## cubic MnCoPtAl in F-43m
DFT-LDA results
magnetic moment: 1.2 μ_B/atom

## rhombohedral Fe<sub>2</sub>Co<sub>3</sub> in R-3m, (0001) facet, 4.0 Å film
DFT-LDA results
magnetic moment: 2.1 μ_B/atom

## Fe3Pd5 in P4/mmm, (110) surface, 7.6 Å film
HSE06 hybrid DFT results
magnetic moment: 1.5 μ_B/atom

## rutile CrO<sub>2</sub>, (100) facet, 4.4 Å film
r2SCAN meta-GGA results
magnetic moment: 0.7 μ_B/atom

## Co3Al in P-6m2
DFT (PBEsol) results
magnetic moment: 1.0 μ_B/atom

## RaCrS2, (001) film, about 9 Å thick (on the ordered crystal's own axes), with Te for the outermost S
r2SCAN meta-GGA results
magnetic moment: 1.0 μ_B/atom

## monoclinic Fe<sub>2</sub>Pt<sub>2</sub>PdNi<sub>3</sub> in C2/m
DFT (PBEsol) results
magnetic moment: 1.2 μ_B/atom

## GdNi4In in F-43m
AM05+U results
magnetic moment: 1.2 μ_B/atom
experiment: saturation moment per atom = 1.15 μB (powder, 2 K, SQUID magnetometry)

## trigonal AgMnSe<sub>2</sub> in P-3m1, (10-10) facet, 9.8 Å film
HSE06 hybrid DFT results
magnetic moment: 1.0 μ_B/atom

## Cu<sub>3</sub>GeO<sub>4</sub>, (010) thin film, about 11 Å thick (on the ordered crystal's own axes)
r2SCAN meta-GGA results
magnetic moment: 0.1 μ_B/atom

## MnCo2Se6 in C2/m
rVV10 results
magnetic moment: 0.3 μ_B/atom

## ZrVAg2Ga4 in P4mm
r2SCAN+D3(BJ)-ATM results
magnetic moment: 0.3 μ_B/atom